Calculated properties

compound & space group & case & theory & remark & result & observed \\
\hline
CoNiGeSi & Pmc21 & (010) surface, 5.7 Å film & GGA-PBE & doubtful: it includes the strain energy of another functional's geometry & surface energy 2.18 J/m2 & - \\
monoclinic In$_2$Ga$_4$Se$_3$S$_3$ & Cm & nanosheet, 1 layer & HSE06@PBE & doubtful & electron affinity 3.80 eV & - \\
monoclinic Zr$_3$Ti$_4$N$_7$ & C2/m & neutral N vacancy (site 4 of 4), 42-atom cell, from the pure elements & r²SCAN & - & defect formation energy 3.34 eV & - \\
monoclinic Bi$_2$InSbTe$_3$Se$_3$ & Cm & nanosheet, 1 layer & PBE+D3(BJ) & doubtful & ionization energy 5.37 eV & - \\
wurtzite CdS & P63mc & Al substituting for Cd, 1 in 18 & GGA-PBEsol & - & computed widest gap near the Fermi level 1.099 eV; computed gap between filled and empty levels 0.000 eV & undoped CdS (P63mc): band gap 2.42 eV (bulk) \\
(110)-oriented tetragonal ordered Mg$_{0.5}$Zn$_{0.5}$O surface & P4/mmm & 4.2 Å film & GGA-PBEsol & - & computed smallest direct gap 2.663 eV & Mg0.5Zn0.5O (alloy, P63mc): band gap 4.5 eV (film) \\
tetragonal Si$_3$GeSn$_2$ & I$\bar{4}$m2 & - & GGA-PBEsol & - & lowest optical phonon at the zone centre (negative if imaginary) 61.84 cm⁻¹ & - \\
(100)-oriented tetragonal ordered AlP$_{0.2}$As$_{0.8}$ surface & I$\bar{4}$ & 17.8 Å film & HSE06@PBE & - & electron affinity 4.19 eV & - \\